formula, symmetry, case, functional, remark, result, lab value
TiAg, P4/nmm, -, r2SCAN, -, electrical resistivity at 300 K 17.6 micro-ohm cm, -
α-Sn, Fd-3m, -, PET-OMAD-S (machine-learned potential), -, isotropic aggregate V_P 3.424 km s⁻¹; polycrystalline transverse sound velocity 1.805 km s⁻¹; elastic Debye temperature θ_D 184.0 K, "Debye temperature 210 K (gray, calorimetric, low-temperature limit); Sn (I41/amd): longitudinal speed of sound 3.32 km/s (293 K, isotropic solid), transverse speed of sound 1.67 km/s (298 K)"
MgO, -, -1.2% biaxial strain in the (111) plane, GW (G₀W₀@PBE), -, calculated bandgap energy 7.35 eV, unstrained MgO (Fm-3m): band gap 7.8 eV
ScGaN2, R-3m, -, PBEsol, -, G_H 105.9 GPa; isotropic Young's modulus in the Voigt–Reuss–Hill (VRH) scheme 273.7 GPa; second-order elastic constant C11 429.8 GPa; second-order elastic constant C12 137.3 GPa; second-order elastic constant C13 103.2 GPa, -
Al2PSb, P-4m2, at 2 GPa, PBEsol, without LO-TO splitting, highest-frequency Γ mode without LO–TO splitting 401 1/cm, -
KNa3Cl4, Pm-3m, -, PBEsol, -, G_H 13.14 GPa; isotropic Young's modulus in the Voigt–Reuss–Hill (VRH) scheme 33.21 GPa; Γ-point frequency of the computational cell's topmost phonon branch 236.8 1/cm; ΔE_mix vs. Fm-3m NaCl and Fm-3m KCl 36.96 meV per atom; ν (Hill average) 0.263; isotropic aggregate V_P 4.398 km s⁻¹, -
ScAlN2, P-4m2, "+2% biaxial strain in the (001) plane, other dimensions held", PBEsol, -, average nearest-neighbor distance ⟨d_NN⟩ 1.994 angstrom; min. Al–1NN distance 1.962 angstrom; longest Al–X distance (X = first-shell neighbor) 1.962 angstrom, -
Li, Fm-3m, -, PBE, -, average volume per atom 20.3 Å^3/atom, volume 21.35 Å³/atom (diffraction)
rock-salt TaC, Fm-3m, -, PBEsol, -, incompressibility 346 GPa, "bulk modulus 283 GPa (rock salt, single crystal, from measured single-crystal elastic constants)"
RhAgCu2, P4/mmm, -, PBEsol, "doubtful: the k-mesh, or the interpolation on it, may be too coarse", electrical resistivity at 300 K 9.3 micro-ohm cm, -
WSi2Ru, Fm-3m, -, PBE, -, incompressibility 233 GPa, -
MgGeN2, R3m, +0.75% biaxial strain in the (0001) plane, PBE, -, strain energy E_s 1.261 meV per atom; average in-plane stress (tensile positive) 2.255 GPa, -
CsCl-type IrAl, -, -, PBEsol, -, average volume per atom 13.4 Å^3/atom, -
Hf2TaC2N, P-3m1, -, PBEsol, without LO-TO splitting, highest-frequency Γ mode without LO–TO splitting 658 1/cm, -
K4ZnAs2, R-3m, -, PBEsol, -, average volume per atom 35.6 Å^3/atom, "volume 36.67 Å³/atom (293 K, diffraction)"
RuRhAl2, P4/mmm, 2 + 2 superlattice, PET-OMAD-S (machine-learned potential), -, formation energy -0.89 eV per atom, -
SiGe, Pmma, -1.5% biaxial strain in the (001) plane, PBEsol, -, average volume per atom 20.9 Å^3/atom, -
beta-BaCu2S2, -, +2% biaxial strain in the (001) plane, PET-OMat-S+D3(BJ) (machine-learned potential), -, average volume per atom 18.8 Å^3/atom, unstrained BaCu2S2 (Pnma): volume 19.51 Å³/atom (diffraction)
KYS2, R-3m, +1.5% biaxial strain in the (0001) plane, PBE, -, calculated lowest direct band-gap energy E_dir 3.021 eV, -
SrGaGeH, P3m1, -, PET-OMAD-S (machine-learned potential), without LO-TO splitting, highest-frequency Γ mode without LO–TO splitting 1121 1/cm, -
TaSiC2, P3m1, -, PET-MAD-S 1.6 (machine-learned potential), -, incompressibility 211 GPa, -
Mg2TiSiO6, R3, -, PBEsol, -, incompressibility 186 GPa, -
purple plague (AuAl2), Fm-3m, at 5 GPa, PBEsol, -, average volume per atom 17.3 Å^3/atom, AuAl2 (Fm-3m) at ambient pressure: volume 18.00 Å³/atom (diffraction)
hexagonal diamond Si, P63/mmc, +0.5% uniaxial strain along [11-20], r2SCAN, -, average volume per atom 20.2 Å^3/atom, unstrained Si (Fd-3m): volume 20.02 Å³/atom (diffraction)